DFT results

* tetragonal PtNi₄ (No. 87): PBEsol+SOC calculated band-gap energy 0.0 eV
* orthorhombic Nb₂NiPt (No. 25), (3,3) superlattice: PBEsol near-Fermi-level density of states (DOS, window half-width ≈ 0.4 eV) 0.897 states/eV per atom
* cubic manganese (No. 229): r2SCAN volume 10 Å3/atom; vs experiment: Mn (I-43m): volume 12.20 Å³/atom (diffraction)
* TiVN2 (R-3m), 1 + 1 superlattice: r2SCAN calculated band-gap energy 0.0 eV